Mg3Cd2ZnSe6 (space group P1), P1 order with 50% unlike pairs
functional: PBEsol
calculated density: 4.429 g cm⁻³
avg. NN distance rNN: 2.538 Å
lattice parameter a: 8.006 Å
b lattice parameter: 8.431 Å
c-axis length: 10.84 Å

NaSH (space group P21/m)
functional: PBE+D3(BJ)
calculated density: 1.899 g cm⁻³
avg. NN distance rNN: 1.767 Å
lattice parameter a: 3.827 Å
b lattice parameter: 4.445 Å
c-axis length: 5.853 Å
interaxial angle β in the conventional cell: 100.1 deg
lab value: a = 3.916, b = 4.454, c = 5.938 Å (4 K, neutron powder diffraction, on the paper's own axes); NaSH (R-3m): density 1.79 g/cm³ (given as specific gravity)

beta-Ga2Se3
functional: LDA
calculated density: 5.295 g cm⁻³
avg. NN distance rNN: 2.368 Å
lattice parameter a: 11.45 Å
b lattice parameter: 6.596 Å
c-axis length: 7.272 Å
interaxial angle β in the conventional cell: 120.7 deg
lab value: a = 6.66 Å (diffraction structure determination, on the paper's own axes)

Ge2AsF (space group Pmn21)
functional: rev-vdW-DF2
calculated density: 4.815 g cm⁻³
avg. NN distance rNN: 2.329 Å
lattice parameter a: 3.683 Å
b lattice parameter: 9.246 Å
c-axis length: 4.845 Å
mean distance between the Ge site and its first-shell neighbors: 2.368 Å

SbB5P6 (space group Amm2)
functional: rev-vdW-DF2
calculated density: 2.945 g cm⁻³
avg. NN distance rNN: 1.913 Å
lattice parameter a: 6.742 Å
b lattice parameter: 3.306 Å
c-axis length: 18.30 Å
⟨dNN⟩ (Sb site, 3-fold coordination): 2.375 Å

ThLa (space group Pm-3m)
functional: PBEsol
calculated density: 9.682 g cm⁻³
avg. NN distance rNN: 3.457 Å
lattice parameter a: 3.992 Å
⟨dNN⟩ (La site, 8-fold coordination): 3.457 Å

In5GaSb6 (space group Cm)
functional: PBE
calculated density: 5.377 g cm⁻³
avg. NN distance rNN: 2.797 Å
lattice parameter a: 8.038 Å
b lattice parameter: 13.93 Å
c-axis length: 8.042 Å
interaxial angle β in the conventional cell: 109.4 deg

ordered Ta0.5Nb0.5P (space group Pmm2)
functional: r2SCAN
calculated density: 8.771 g cm⁻³
avg. NN distance rNN: 2.537 Å
lattice parameter a: 3.318 Å
b lattice parameter: 3.326 Å
c-axis length: 11.52 Å
⟨dNN⟩ (P site, 6-fold coordination): 2.538 Å

ordered Ga0.5In0.5N (space group Pmc21)
functional: PBE
calculated density: 6.398 g cm⁻³
avg. NN distance rNN: 2.023 Å
lattice parameter a: 3.382 Å
b lattice parameter: 5.915 Å
c-axis length: 5.516 Å
⟨dNN⟩ (In site, 4-fold coordination): 2.173 Å

Pt3GeO4 (space group Cm)
functional: rev-vdW-DF2
calculated density: 11.17 g cm⁻³
avg. NN distance rNN: 1.984 Å
lattice parameter a: 5.758 Å
b lattice parameter: 5.156 Å
c-axis length: 7.680 Å
interaxial angle β in the conventional cell: 109.8 deg

CrN (space group I4/mmm)
functional: PBE+D3(BJ)
calculated density: 5.902 g cm⁻³
avg. NN distance rNN: 1.918 Å
lattice parameter a: 2.634 Å
c-axis length: 10.70 Å
⟨dNN⟩ (Cr site, 4-fold coordination): 1.918 Å
lab value: CrN (NaCl type, Fm-3m): density 6.1 g/cm³ (X-ray density, X-ray powder diffraction)

Y3Al2BN6 (space group P3m1)
functional: PBE
calculated density: 4.168 g cm⁻³
avg. NN distance rNN: 1.928 Å
lattice parameter a: 3.422 Å
c-axis length: 16.32 Å
⟨dNN⟩ (Y site, 4-fold coordination): 2.196 Å

TaNiGa2 (space group I4/mmm)
functional: PBEsol
calculated density: 10.85 g cm⁻³
avg. NN distance rNN: 2.688 Å
lattice parameter a: 3.801 Å
⟨dNN⟩ (Ga site, 12-fold coordination): 2.739 Å

InAs (space group P63/mmc)
functional: PBEsol
calculated density: 6.881 g cm⁻³
avg. NN distance rNN: 2.841 Å
lattice parameter a: 3.951 Å
c-axis length: 6.775 Å
shortest In–X distance (X any atom): 2.841 Å
lab value: InAs (F-43m): density 5.66 g/cm³ (given as specific gravity)

CdZn2Te3 (space group P63mc)
functional: PBEsol
calculated density: 5.790 g cm⁻³
avg. NN distance rNN: 2.658 Å
lattice parameter a: 4.369 Å
c-axis length: 21.72 Å
⟨dNN⟩ (Te site, 4-fold coordination): 2.691 Å

SrCl2 (space group Pnnm)
functional: PBEsol
remark: doubtful
calculated density: 2.691 g cm⁻³
b lattice parameter: 6.645 Å
lab value: SrCl2 (cubic, Fm-3m): density 3.052 g/cm³ (298 K)